Calculated properties

compound & symmetry & case & theory & remark & result & experiment \\
\hline
LuBa2Cu3O6 & P4/mmm & - & SCAN & doubtful & D(E) averaged from about 0.4 eV below to about 0.4 eV above EF 0.223 states/eV per atom & - \\
cubic zirconium mononitride & - & - & rVV10 & - & D(E) averaged from about 0.4 eV below to about 0.4 eV above EF 0.339 states/eV per atom; Hill-averaged shear modulus GH 144.5 GPa; Young's modulus (Voigt–Reuss–Hill average) 361.4 GPa; C11 430.3 GPa; C12 193.6 GPa; C13 103.1 GPa & shear modulus = 153 GPa (rock salt, average shear modulus), Young's modulus = 510 GPa (fcc), C11 = 471 GPa (rock salt), C12 = 88 GPa (295 K, neutron scattering) \\
Ti2SiGe3 & C2 & - & GGA-PBE & - & D(E) averaged from about 0.4 eV below to about 0.4 eV above EF 0.375 states/eV per atom & - \\
ordered VS₁.₅Se₀.₅ & #187 & P6̄m2 ordering, 20% unlike pairs & DFT-LDA & - & D(E) averaged from about 0.4 eV below to about 0.4 eV above EF 0.692 states/eV per atom; spin polarization near the Fermi level -6.02 %; maximum atom-resolved spin moment 0.512 μB & - \\